## orthorhombic Nb4Ir3Rh in Pmmm, orthorhombic, neutral Ir vacancy (V_Ir) (next to 4 Ir and 8 Nb), vs. pure elements, 32 atoms/cell
DFT (r2SCAN) results
ΔEf: 3.2 eV

## orthorhombic calcium orthostannate in Pbam, orthorhombic
hybrid DFT (HSE06) results
atomic volume: 13 A^3/atom
observed: volume 13.02 Å³/atom (diffraction)

## hexagonal cadmium oxide in P63/mmc, hexagonal, (0001)-oriented surface, 9.5 Å thick film
WC results
computed electronic band gap: 0.3 eV
observed: bulk CdO (Fm-3m): optical gap 2.1 eV (mostly optical data, may exceed electronic gap)

## monoclinic ordered Hf0.25Zr0.25Ti0.5S2 in C2/m, monoclinic, sheet, 1L
TASK results
VBM depth below vacuum: 6.5 eV

## Ce2N2Se in P-3m1, (11-20) surface, 7.8 Å film
DFT-PBEsol results
VBM depth below vacuum: 4.2 eV

## orthorhombic Ga2AlAsP2 in C2221, orthorhombic
DFT-PBEsol results
average ε∞: 10.49
long-wavelength index of refraction (isotropic average): 3.238

## tetragonal ordered SrSe0.8Te0.2 in I4/m, tetragonal, (001)-oriented surface, 6.3 Å thick film
HSEsol results
computed electronic band gap: 3.2 eV

## MoSi2-type Ti2Pd, Ti-site Hf (Hf_Ti), 1/18 substitution
DFT-PBEsol results
energy of substitution: 0.1 eV

## monoclinic Ca2Pt2GaSn3 in Cm, monoclinic, neutral Ga vacancy (V_Ga), simulation box of 32 atoms
DFT (r2SCAN) results
mean radial shift ⟨Δr⟩ of the defect's first neighbours (negative if inward): 0.181 Å
maximum host-atom displacement: 0.205 Å

## tetragonal LuAlH4F2 in I4/mmm, tetragonal
DFT-PBEsol results
remark: doubtful: the cell and its end members may not have kept one structure
excess enthalpy over a mechanical mixture of Fm-3m LuAlF6 and Fm-3m LuAlH6: 4.030 meV atom⁻¹

## HfTiO4 in I41md
SevenNet-l3i5 (machine-learned potential) results
G_Hill: 95.08 GPa
VRH-averaged elastic modulus E: 247.9 GPa
excess enthalpy over a mechanical mixture of P42/mnm TiO2 and P42/mnm HfO2: 17.89 meV atom⁻¹
isotropic Poisson ratio (VRH): 0.304
longitudinal wave speed cL in a polycrystal: 7.007 km s⁻¹
transverse acoustic velocity vT in polycrystalline form: 3.721 km s⁻¹

## orthorhombic BaNi2Si in Pmmn, orthorhombic, (100)-oriented surface, 4.0 Å thick film
hybrid DFT (HSE06) results
remark: doubtful: it includes the strain energy of another functional's geometry
surface energy per unit area: 1.1 J m⁻²

## MgH4O2I2 in C2/m, S substituting for I, 1 in 6
WC results
total magnetization of the cell: 1 μB
largest local spin magnetic moment μ_spin: 0.441 μB

## orthorhombic Y3As2PO12 in C222, orthorhombic
DFT-PBEsol results
CBM effective mass: 0.77 m₀

## ScZr3Pd12 in P4/mmm, Co substituting for Pd (site 4 of 5), 1 in 24
DFT-PBEsol results
energy of substitution: 1.5 eV

## corundum-type gallium oxide, (11-20)-oriented surface, 10.0 Å thick film
OFR2 results
remark: doubtful: it includes the strain energy of another functional's geometry
surface energy per unit area: 1.6 J m⁻²

## scheelite strontium tungstate, W-site Cu (Cu_W), 1/8 substitution
HLE16 results
computed energy separation between the highest filled and lowest empty states: 0.849 eV

## Au2Ag3Cu2 in Cmmm
hybrid DFT (HSE06) results
electronic density of states near the Fermi level (within about 0.2 eV): 0.224 states/eV per atom

## rhombohedral TiCoSi4 in R-3m, rhombohedral, Si-site Ni (Ni_Si) (6-fold site), 1/16 substitution
DFT (r2SCAN) results
electronic density of states near the Fermi level (within about 0.4 eV): 0.423 states/eV per atom

## trigonal PtAgF6 in P-31c, trigonal, F-site O (O_F), O doping level: 2.78%
DFT (r2SCAN) results
unit-cell edge length a: 5.023 Å
lattice constant c: 9.865 Å
average distance from the dopant atom to the nearest neighboring atom: 1.841 Å
ΔV_atom/V_atom: -0.150 %

## LaRu in P63/mmc, (11-20) surface, 7.3 Å film
hybrid DFT (HSE06) results
E_vac − EF: 3.1 eV

## triclinic Ga6AlSb7 in P1, triclinic
hybrid DFT (HSE06) results
computed width of the largest electronic gap close to EF: 1.025 eV
computed energy separation between the highest filled and lowest empty states: 1.025 eV

## rhombohedral BaReF6 in R-3m, rhombohedral, Re-site Bi (Bi_Re), 1/8 substitution
DFT-PBEsol results
unit-cell edge length a: 7.499 Å
lattice constant c: 7.425 Å
⟨dNN⟩ (dopant site, 6-fold coordination): 2.250 Å
ΔV_atom/V_atom: 2.267 %

## tetragonal Ca6HfSe6S2 in I4/mmm, tetragonal
DFT (r2SCAN) results
atomic volume: 27 A^3/atom

## SiSn in P-3m1
DFT (LDA) results
remark: doubtful: it includes the strain energy of another functional's geometry
formation energy from the elements: 0.1 eV/atom

## CsBe2I5 in C2, Te substituting for I (site 1 of 3), 1 in 20
DFT-PBEsol results
total magnetization of the cell: 1 μB
largest local spin magnetic moment μ_spin: 0.307 μB

## trigonal Ti3Co2Cu in P-3m1, trigonal, (10-10)-oriented surface, 3.6 Å thick film
BEEF-vdW results
E_vac − EF: 3.8 eV

## IrSn2, (311) film, thickness ≈ 8 Å
vdW-DF-cx results
E_vac − EF: 4.7 eV

## tetragonal Nb4Ru4C3N in I4mm, tetragonal
DFT-PBEsol results
formation energy from the elements: -0.4 eV/atom

## monoclinic NiV2S4 in C2/m, monoclinic, (010)-oriented surface, 6.3 Å thick film
DFT (r2SCAN) results
average nearest-neighbour interatomic distance: 2.218 Å
height difference between the highest and lowest nuclei in the film: 5.315 Å
minimum distance between any two atoms: 2.148 Å

## tetragonal BaRhGe3 in I4mm, tetragonal, (100)-oriented surface, 9.0 Å thick film
DFT (LDA) results
E_vac − EF: 3.4 eV

## tetragonal ReSTe in I-4m2, tetragonal, Re-site Co (Co_Re), 1/8 substitution
PBEsol+SOC results
remark: doubtful: the moment doesn't fit the electron count, so bands are partly filled on this k-mesh
total magnetization of the cell: 1.172 μB
largest local spin magnetic moment μ_spin: 0.762 μB
largest orbital moment magnitude on any atom: 0.014 μB